DFT results

Q: What does MACE-MPA-0 (machine-learned potential) give for trigonal In3NAs2 in No. 156?
A: The volume per atom is 25 Å³/atom.

Task: estimate the GGA-PBEsol result for monoclinic In2S3 (indium sulphide) in No. 8.
Answer: volume per atom 26 Å³/atom
In the lab, In2S3 (R-3c) shows a volume of 21.83 Å³/atom (diffraction).

Task: estimate the MACE-MPA-0 (machine-learned potential) result for monoclinic NiPtPdAu in No. 8.
Answer: volume per atom 15 Å³/atom

Task: estimate the PET-OMAD-S+D3(BJ) (machine-learned potential) result for trigonal Ga2AlPAs2 in No. 156.
Answer: volume per atom 21 Å³/atom

Q: What does GGA-PBEsol give for trigonal SrGaSiH in No. 156?
A: The volume per atom is 18 Å³/atom.
Measurements on it find a volume of 19.00 Å³/atom (diffraction).

Q: What does MACE-MPA-0 (machine-learned potential) give for orthorhombic LaNiSi2 in No. 63?
A: The volume per atom is 18 Å³/atom.

Task: estimate the r²SCAN result for orthorhombic PbSi2Ge3 in No. 31.
Answer: volume per atom 24 Å³/atom

Task: estimate the GFN1-xTB (tight binding) result for gamma-CuBr in F-43m.
Answer: volume per atom 25 Å³/atom
Measurements on it find a volume of 23.09 Å³/atom (diffraction).

Task: estimate the SevenNet-l3i5 (machine-learned potential) result for orthorhombic TiMoSi4 in No. 22.
Answer: volume per atom 14 Å³/atom

Q: What does SevenNet-0+D3(BJ) (machine-learned potential) give for CaPbTi2O6 in Pmm2?
A: The volume per atom is 13 Å³/atom.

Q: What does r²SCAN give for tetragonal LaBi2GaBr3 in No. 123?
A: The volume per atom is 34 Å³/atom.

Q: What does rev-vdW-DF2 give for monoclinic Mn2P2As3BrCl2 in No. 8?
A: The volume per atom is 22 Å³/atom.

Q: What does GGA-PBEsol give for Fe3Co in Pmma?
A: The volume per atom is 11 Å³/atom.

Q: What does PET-OMat-S (machine-learned potential) give for L10 CuNi in No. 123?
A: The volume per atom is 11 Å³/atom.

Q: What does GGA-PBEsol give for Fe6AlInC2 in Fm-3m?
A: The volume per atom is 11 Å³/atom.

Task: estimate the GGA-PBE result for NiAg2Al3 in P4/mmm.
Answer: volume per atom 15 Å³/atom

Q: What does SevenNet-l3i5 (machine-learned potential) give for monoclinic HfZrSnGeO8 in No. 6?
A: The volume per atom is 12 Å³/atom.

Q: What does GGA-PBE give for orthorhombic Mn3Au3Sn2 in No. 38?
A: The volume per atom is 18 Å³/atom.

Q: What does PET-MAD-S 1.6 (machine-learned potential) give for TaVO5 in P21/m?
A: The volume per atom is 13 Å³/atom.
Experimentally, TaVO5 (Pnma) has a volume of 16.19 Å³/atom (diffraction).

Task: estimate the PBE+D3(BJ) result for 1T-tin(IV) selenide.
Answer: volume per atom 26 Å³/atom
In the lab, it shows a volume of 25.73 Å³/atom (diffraction).

Task: estimate the GGA-PBEsol result for Hf3TiO8 in Immm.
Answer: volume per atom 12 Å³/atom

Q: What does GGA-PBEsol give for SrAg2O2 in I41/amd?
A: The volume per atom is 16 Å³/atom.

Q: What does r²SCAN give for trigonal VMoN2 in No. 164?
A: The volume per atom is 9 Å³/atom.

Q: What does GGA-PBEsol give for monoclinic Lu2TaNbO8 in No. 3?
A: The volume per atom is 12 Å³/atom.